{"formula": "Pd5NiTe6", "sg": "P-3m1", "xc": "DFT (r2SCAN)", "electronic density of states near the Fermi level (within about 0.4 eV) [states/eV per atom]": 0.551}
{"formula": "Ba3ZrTi2O9", "sg": "Cmm2", "case": "+1.6% biaxial strain in the (100) plane", "xc": "PET-MAD-S 1.6 (machine-learned potential)", "volume [Å³/atom]": 14.0}
{"formula": "Zn2AsBr", "sg": "R3m", "case": "+0.75% shear strain between [0001] and [1-100]", "xc": "optB88-vdW", "remark": "without LO-TO splitting", "highest optical phonon frequency at Γ [1/cm]": 265}
{"formula": "Li2SrGeS4", "sg": "I-42m", "case": "-1.6% biaxial strain in the (001) plane", "xc": "DFT (LDA)", "a [Å]": 6.350, "c lattice constant [Å]": 7.708, "theoretical density [g/cm³]": 3.231, "average distance from each atom to its closest neighbor [Å]": 2.343, "distance from strontium to the closest atom in its first coordination shell [Å]": 2.979, "longest Sr bond length in the first coordination shell [Å]": 3.146, "experimental value": "unstrained Li2SrGeS4 (tetragonal, I-42m): a = 6.542, c = 7.751 Å, density = 3.027 g/cm³ (calculated from X-ray cell)"}
{"formula": "tetragonal perovskite BTO", "case": "+1.6% uniaxial strain along [001]", "xc": "DFT-PBE", "average electron effective mass [mₑ]": 0.67, "experimental value": "unstrained BaTiO3 (P4mm): electron mass = 6.5 m_e"}
{"formula": "Fe3Co3Ni4", "sg": "P4mm", "xc": "MEAM (force field)", "min. optical phonon freq. at Γ (imag. as negative) [1/cm]": 54.22}
{"formula": "Fe5Co3Ni2", "sg": "Cmmm", "xc": "EAM (force field)", "modulus of rigidity (Hill average) [GPa]": 44.26, "isotropic Young's modulus in the Voigt–Reuss–Hill (VRH) scheme [GPa]": 120.2}
{"formula": "Pb3Sn2Se2Te3", "sg": "I4mm", "case": "at 2 GPa", "xc": "PET-OMat-S (machine-learned potential)", "volume [Å³/atom]": 31.0}
{"formula": "NbWMo2S8", "sg": "Imm2", "case": "+1% biaxial strain in the (010) plane", "xc": "r²SCAN+D3(BJ)", "computed energy band gap [eV]": 0.00}
{"formula": "β-yttrium pyrosilicate", "xc": "DFT-PBE", "computed direct band gap [eV]": 4.960}
{"formula": "ZrTi3N4", "sg": "Pm-3m", "case": "+2% uniaxial strain along [001]", "xc": "revPBE", "volume [Å³/atom]": 10.6}
{"formula": "orthorhombic perovskite sodium zinc fluoride", "case": "+3% biaxial strain in the (001) plane, other dimensions held", "xc": "DFT (r2SCAN)", "average electron effective mass [mₑ]": 0.50}
{"formula": "lithium niobite (LiNbO2)", "xc": "MACE-MPA-0 (machine-learned potential)", "min. optical phonon freq. at Γ (imag. as negative) [1/cm]": 62.98}
{"formula": "K2As2SnS6", "sg": "P-3", "case": "on the lattice of Tl2As2SnS6", "xc": "DFT-PBEsol", "remark": "without LO-TO splitting", "highest optical phonon frequency at Γ [1/cm]": 389}
{"formula": "tetragonal zirconium dioxide", "xc": "DFT-PBEsol", "static dielectric constant ε0": 50.0, "experimental value": "static permittivity = 26 (tetragonal, ceramic, 298 K, at 100 kHz)"}
{"formula": "AlGa2PAs2", "sg": "Imm2", "xc": "DFT-PBE", "E_form [eV per atom]": -0.42}
{"formula": "Pt4GeSi3", "sg": "Pm", "case": "-1% uniaxial strain along [010]", "xc": "MACE-MPA-0 (machine-learned potential)", "volume [Å³/atom]": 15.5}
{"formula": "Cu2InAlO4", "sg": "P-3m1", "case": "+3.6% uniaxial strain along [1-100]", "xc": "MACE-MPA-0+D3(BJ) (machine-learned potential)", "min. optical phonon freq. at Γ (imag. as negative) [1/cm]": 45.02}
{"formula": "NiCu2Zn", "sg": "P4/mmm", "case": "at 1.5 GPa", "xc": "PET-OMAD-S (machine-learned potential)", "volume [Å³/atom]": 11.3, "experimental value": "NiCu2Zn (P4/mmm) at ambient pressure: volume = 12.01 Å³/atom (diffraction)"}
{"formula": "InAl3P4", "sg": "R3m", "xc": "DFT-PBE", "a [Å]": 3.969, "c lattice constant [Å]": 38.97, "theoretical density [g/cm³]": 2.995, "average distance from each atom to its closest neighbor [Å]": 2.399, "distance from indium to the closest atom in its first coordination shell [Å]": 2.502, "longest In bond length in the first coordination shell [Å]": 2.572}
{"formula": "CoNi3Si8", "sg": "Cmmm", "xc": "DFT-PBEsol", "volume [Å³/atom]": 12.8}
{"formula": "Ge2Si5C5", "sg": "P3m1", "case": "at 0.5 GPa", "xc": "r²SCAN+rVV10", "electronic density of states near the Fermi level (within about 0.4 eV) [states/eV per atom]": 0.198}
{"formula": "wurtzite ZnS", "sg": "P63mc", "case": "-1.5% biaxial strain in the (0001) plane", "xc": "DFT-PBE", "min. optical phonon freq. at Γ (imag. as negative) [1/cm]": 69.84, "orientationally averaged electronic relative permittivity εr,∞": 5.850, "experimental value": "unstrained ZnS (phase not stated): electronic permittivity = 5.1 (square of refractive index)"}
{"formula": "La2Pt3Pd3", "sg": "P-4m2", "case": "+2% biaxial strain in the (100) plane, other dimensions held", "xc": "PW91", "remark": "doubtful", "electronic density of states near the Fermi level (within about 0.2 eV) [states/eV per atom]": 0.464}
{"formula": "wurtzite aluminium phosphide", "sg": "P6_3mc", "case": "+2% biaxial strain in the (0001) plane, other dimensions held", "xc": "GFN1-xTB (tight binding)", "min. optical phonon freq. at Γ (imag. as negative) [1/cm]": 97.39}
{"formula": "CrAlO2Cl2", "sg": "Pmm2", "case": "+3% uniaxial strain along [010]", "xc": "rev-vdW-DF2", "longest Cl bond length in the first coordination shell [Å]": 2.315, "average transverse strain [%]": -0.696}
{"formula": "Rb3CrF6", "sg": "I4/mmm", "xc": "PBE+U", "volume [Å³/atom]": 19.8}
{"formula": "W3MoS7Te", "case": "2D sheet, -2.4% biaxial strain in its plane", "xc": "PET-OMat-S (machine-learned potential)", "strain energy per atom [meV per atom]": 16.49, "mean in-plane 2D stress (positive = tensile) [N/m]": -3.878}
{"formula": "TiTaW2Co12", "sg": "Amm2", "case": "+1.5% biaxial strain in the (001) plane", "xc": "PET-OMat-S (machine-learned potential)", "strain energy per atom [meV per atom]": 7.597, "direction-averaged in-plane stress σip (positive for tension) [GPa]": 6.755}
{"formula": "BiCoS3", "sg": "P4mm", "case": "+1% uniaxial strain along [001]", "xc": "DFT-PBEsol", "volume [Å³/atom]": 19.4}
{"formula": "NaAg2SbS4", "sg": "I-42m", "xc": "PET-OMAD-S (machine-learned potential)", "remark": "without LO-TO splitting", "highest optical phonon frequency at Γ [1/cm]": 350}
{"formula": "TaNbCo6", "sg": "P4/mmm", "case": "+1% uniaxial strain along [100]", "xc": "DFT (LDA)", "computed energy band gap [eV]": 0.00}